Computed values

Calculations on CoCu3Al2 in P4mm with MACE-MPA-0 (machine-learned potential) yield a bulk modulus B_0 of 138 GPa. Calculations on hexagonal U3O8 in #189 (initial structure: P-62m) with PBEsol yield a volume of 14.8 Å^3/atom. Measurements on U3O8 (C222) find a volume of 15.08 Å³/atom (diffraction). Calculations on triclinic C6H4F4Br2As2 in #2 with rVV10 yield a lowest zone-center optical phonon frequency (negative if imaginary) of 28.43 cm-1. With r2SCAN, we obtain for orthorhombic Ti13Ba2O22 in #64 a lattice parameter a of 11.64 Å, a b lattice parameter of 9.982 Å, a lattice constant c of 14.09 Å, a mass per unit volume of 5.067 g/cc and an average nearest-neighbor distance of 2.038 Å. Measurements on it find a = 11.671, b = 10.061, c = 14.12 Å (diffraction, on the paper's own axes). Calculations on monoclinic PNO2F6 in #12 ((001)-plane biaxial strain: -2%) with HSE06+D3 yield a calculated band gap of 5.76 eV. Calculations on trigonal Cd2MgF6 in #162 with PBEsol yield an elastic stiffness coefficient c33 of 87.04 GPa, an elastic stiffness coefficient c44 of 42.96 GPa, a ν (Hill average) of 0.341, a longitudinal wave speed c_L in a polycrystal of 4.999 km s⁻¹, an aggregate shear-wave velocity V_S of 2.457 km s⁻¹ and a Debye characteristic temperature from elastic data of 348.1 K. With PET-MAD-S 1.6 (machine-learned potential), we obtain for orthorhombic Cu3AsTe4 in #31 a bulk modulus B_0 of 53 GPa. With SevenNet-l3i5 (machine-learned potential), we obtain for trigonal Tl3Al9N2 in #164 a lowest zone-center optical phonon frequency (negative if imaginary) of -171.4 cm-1. Calculations on hexagonal CuCsBr3 in #194 with PBEsol (remark: doubtful) yield a formation energy per atom of -1.03 eV/atom. With HSE06+D3, we obtain for monoclinic Ge2H4O2SSe in #7 (at a pressure of 3 GPa) a volume of 13.0 Å^3/atom. With rVV10, we obtain for VPt2SSe5 in P3m1 (spins ferromagnetic) an average DOS within approximately ±0.4 eV of the Fermi level of 0.427 states/eV per atom, a spin polarization near the Fermi level of 63.51 % and a maximum spin magnetic moment on a single atom of 1.466 μB. Calculations on trigonal HfSnS3Te in #156 with r²SCAN+rVV10 yield a mass per unit volume of 5.752 g/cc, an average nearest-neighbor distance of 2.628 Å, a lattice parameter a of 3.740 Å, a lattice constant c of 12.42 Å and a mean bond length between the Hf site and its 6 nearest neighbours of 2.564 Å. With PBEsol, we obtain for tetragonal Al8Fe4La in #139 ((001)-plane biaxial strain: -0.75%) a strain energy per atom of 1.691 meV per atom and an average of the two in-plane principal stresses (tension taken as positive) of -2.308 GPa. With r2SCAN, we obtain for Ag2InF5 in Cmcm a calculated lowest direct band-gap energy E_dir of 1.565 eV. Calculations on orthorhombic SnCdAg2SSe3 in #39 with r2SCAN yield a formation energy per atom of -0.38 eV/atom. Calculations on trigonal TiHf2Cu6As6 in #162 with SOGGA11 (remark: doubtful: it includes the strain energy of another functional's geometry) yield a formation energy per atom of -0.57 eV/atom. Calculations on monoclinic NbInP2O8 in #12 with r²SCAN+rVV10 yield a volume of 15.0 Å^3/atom. With PBEsol+DMFT, we obtain for monoclinic Pd3Sb4 in #12 (at a pressure of 7.5 GPa) a largest long-lived d-shell local moment in the paramagnetic state of 0.017 μB, a largest unscreened (instantaneous) d-shell local moment of 0.718 μB and an effective mass enhancement of 1.011. With rev-vdW-DF2, we obtain for trigonal ordered NbPtSe2.5Te1.5 in #156 (remark: doubtful: the average over energy may be far from the value at the Fermi level itself, and can even change the other way) an average DOS within approximately ±0.4 eV of the Fermi level of 0.530 states/eV per atom. Calculations on TaPt3 in Fm-3m with HSE06 yield a calculated band gap of 0.00 eV. Calculations on orthorhombic Cu2PtCo3 in #38 with PBEsol yield a net magnetization of 0.93 Bohr magnetons per atom. With HSE06, we obtain for trigonal HgPbSSe in #156 a calculated lowest direct band-gap energy E_dir of 1.352 eV. With r2SCAN, we obtain for monoclinic Bi2Sc6SbSe3 in #12 a volume of 23.3 Å^3/atom. With r2SCAN, we obtain for triclinic NiAsO2 in #1 (nonmagnetic calculation) a lattice parameter a of 3.804 Å, a b lattice parameter of 5.240 Å, a lattice constant c of 5.826 Å, a mass per unit volume of 5.467 g/cc and an average nearest-neighbor distance of 1.818 Å.